Computed values

formula	symmetry	theory	result	lab value
T2-MgAl2C2	-	DFT-HSE06	calculated direct gap Eg^dir 3.84 eV; density ρ 3.00 g/cm^3; decomposition energy (negative if stable) -13 meV per atom	-
CuMg2AlS4 (copper magnesium aluminum sulfide)	I-42m, no. 121	DFT-HSE06	calculated direct gap Eg^dir 3.47 eV; density ρ 2.68 g/cm^3; decomposition energy (negative if stable) 19 meV per atom	-
SrY2O4 (strontium yttrate)	Pnma, no. 62	DFT-HSE06	calculated direct gap Eg^dir 5.33 eV; calculated band-gap energy (incl. SOC) 5.33 eV; density ρ 5.36 g/cm^3; decomposition energy (negative if stable) 1 meV per atom	band gap 6.1 eV (vacuum-ultraviolet reflectance), density 5.28 g/cm³ (ceramic, 298 K, bulk density of sintered sample, 98.8% dense)
Cu2ZnGeTe2S2	C2	DFT-HSE06	calculated direct gap Eg^dir 1.02 eV; calculated band-gap energy (incl. SOC) 0.92 eV	-